rhombohedral ordered Zr$_{0.5}$Ti$_{0.5}$N (R-3m, #166) ((0001) biaxial strain, ε = +1.6%) was studied in DFT (PBE), where its volume equals 11.1 Å³ per atom.
orthorhombic Mn$_{2}$ScO$_{4}$ (Imma, #74) was studied in PBE+U, where its maximum local spin moment equals 4.560 μB.
monoclinic ordered Al$_{0.5}$In$_{0.5}$GaO$_{3}$ (Cm, #8) was studied in MACE-MPA-0 (machine-learned potential), where its E$_{form}$ equals -2.13 eV/atom.
Within SCAN, ZnIn2Se4 (Aem2) (+1.2% biaxial strain in the (001) plane) is found to have an electron effective mass of 0.13 mₑ.
Within PET-OMAD-S (machine-learned potential), orthorhombic ordered Hf$_{0.6}$Zr$_{0.4}$N (Immm, #71) ((100) biaxial strain, ε = +1%) is found to have a volume of 11.7 Å³ per atom.
monoclinic TiTaHf$_{2}$Si$_{4}$ (Pm, #6) was studied in r2SCAN+SOC (remark: doubtful: it includes the strain energy of another functional's geometry), where its E$_{form}$ equals -0.73 eV/atom.
Within DFT (PBE), Co2Si-type Ni$_{2}$Ge ((010) biaxial strain, ε = +0.75%) is found to have a longest Ni bond length in the first coordination shell of 2.856 Å and an out-of-plane strain ε$_{⊥}$ for the (010) orientation of -0.796 %.
Within DFT (PBEsol), RuPtRh2Al8 (C2/m) is found to have an average DOS within approximately ±0.4 eV of the Fermi level of 0.397 states/eV per atom.
Within rSCAN, Sn5SeTe4 (C2/m) (remark: doubtful: it includes the strain energy of another functional's geometry) is found to have an E$_{form}$ of -0.28 eV/atom.
Within r2SCAN meta-GGA, a nanosheet of ZrS$_{2}$ is found to have an IP of 6.81 eV.
rhombohedral Co$_{3}$PdSi$_{4}$ (R3, #146) was studied in GFN1-xTB (tight binding), where its lowest ω$_{opt}$(Γ) (< 0 if imaginary) equals 121.1 cm^-1.
monoclinic ordered Mg$_{0.5}$Cd$_{0.25}$Zn$_{0.25}$O (Pm, #6) ((001) biaxial strain, ε = +2%) was studied in SevenNet-l3i5 (machine-learned potential), where its volume equals 13.7 Å³ per atom.
trigonal ordered In$_{0.25}$Ga$_{0.75}$Se (P3m1, #156) (+2.4% uniaxial deformation along [11-20]) was studied in optB86b-vdW, where its calculated bandgap equals 0.29 eV.
Within MACE-MPA-0 (machine-learned potential), rhombohedral ordered Ga$_{0.6}$Al$_{0.4}$Sb$_{0.2}$As$_{0.8}$ (R3m, #160) is found to have a lowest ω$_{opt}$(Γ) (< 0 if imaginary) of 37.73 cm^-1.
SiS2 (P21/c) was studied in PBE+D3(BJ), where its volume equals 22.3 Å³ per atom. In the lab, SiS2 (I-42d) shows a volume of 21.34 Å³/atom (diffraction).
Within DFT (PBEsol), monoclinic NiPtCo$_{2}$ (C2/m, #12) (biaxially strained by +3.6% in the (001) plane, cell otherwise fixed) is found to have an average DOS within approximately ±0.2 eV of the Fermi level of 1.198 states/eV per atom, an avg. Fermi velocity v$_{F}$ of 2.820 10⁵ m/s, a spin polarisation in the vicinity of the Fermi level of -69.52 %, a maximum local spin moment of 1.830 μB and an average of the two in-plane principal stresses (tension taken as positive) of 16.13 GPa.
trigonal Al$_{2}$ScIn$_{3}$N$_{6}$ (P31m, #157) was studied in DFT-LDA, where its E$_{form}$ equals -0.96 eV/atom.
CsZnAs3O6 (R3) was studied in DFT-LDA, where its calculated direct gap E$_{g}$,dir equals 2.913 eV.
Within DFT (PBE), tetragonal ordered Ga$_{0.5}$Al$_{0.5}$P (P-4m2, #115) (+0.75% uniaxial deformation along [100]) is found to have a volume of 21.0 Å³ per atom.
cubic WTi (Pm-3m, #221) (+1.2% uniaxial deformation along [111]) was studied in SevenNet-0 (machine-learned potential), where its energy relative to the unstrained structure equals 0.863 meV/atom and its longitudinal stress in uniaxial tension (+) or compression (−) equals 1.491 GPa.
Ga7N3As3Sb (R3m) was studied in MACE-MPA-0 (machine-learned potential), where its B$_{0}$ equals 68 GPa.
A15 V3Pb (Pm-3n) was studied in r2SCAN meta-GGA, where its average DOS within approximately ±0.2 eV of the Fermi level equals 1.280 states/eV per atom.
monoclinic Sn$_{4}$Ni$_{3}$ (C2/m, #12) was studied in DFT (PBE), where its unit cell dimension a equals 12.31 Å, its cell length b equals 4.099 Å, its c-axis length equals 5.272 Å, its ρ equals 8.415 g/cm3, its nearest-neighbor distance averaged over all atoms equals 2.612 Å and its interaxial angle β in the conventional cell equals 105.1 °. In the lab, Sn4Ni3 (C2/m) shows a = 12.214, b = 4.06, c = 5.219 Å (diffraction, on the paper's own axes) and a density of 8.65 g/cm³ (298 K).
monoclinic NiPt$_{3}$GeSi$_{3}$ (Pm, #6) (at p = 5 GPa) was studied in PET-OMat-S (machine-learned potential), where its volume equals 14.5 Å³ per atom.
A nanosheet of BiSbSe$_{2}$Te (+3% equibiaxial in-plane strain) was studied in HSE06@PBE, where its electron affinity χ equals 5.01 eV.
rhombohedral ordered PbS$_{0.5}$Se$_{0.5}$ (R-3m, #166) was studied in DFT (PBE) (remark: doubtful: it includes the strain energy of another functional's geometry), where its E$_{form}$ equals -0.54 eV/atom.
Within rSCAN, a nanosheet of MoSSe (+1% equibiaxial in-plane strain) is found to have an IP of 5.84 eV.
Within DFT (PBEsol), cubic ordered Sn$_{0.25}$Si$_{0.75}$C (P-43m, #215) (-0.5% uniaxial deformation along [111]) is found to have a calculated bandgap of 1.67 eV.
Within DFT (PBEsol), greenockite (CdS) ((0001) biaxial strain, ε = +2%) is found to have an energy relative to the unstrained structure of 5.294 meV/atom and an average of the two in-plane principal stresses (tension taken as positive) of 1.849 GPa.
wurtzite-derived MgGeN$_{2}$ (+1% uniaxial deformation along [010]) was studied in GLLB-SC, where its directionally averaged hole effective mass (harmonic mean) equals 0.645 mₑ.
Within DFT (PBEsol), TiCrC2 (R-3m) (-0.75% biaxial strain in the (11-20) plane) is found to have an average DOS within approximately ±0.2 eV of the Fermi level of 0.483 states/eV per atom, an avg. Fermi velocity v$_{F}$ of 2.889 10⁵ m/s, an energy relative to the unstrained structure of 2.105 meV/atom and an average of the two in-plane principal stresses (tension taken as positive) of -4.946 GPa.
Within HSE06@PBE, cubic ordered Mg$_{0.5}$Zn$_{0.5}$In$_{2}$O$_{4}$ (F-43m, #216) ((001) biaxial strain, ε = -3%) is found to have a calculated bandgap of 2.98 eV.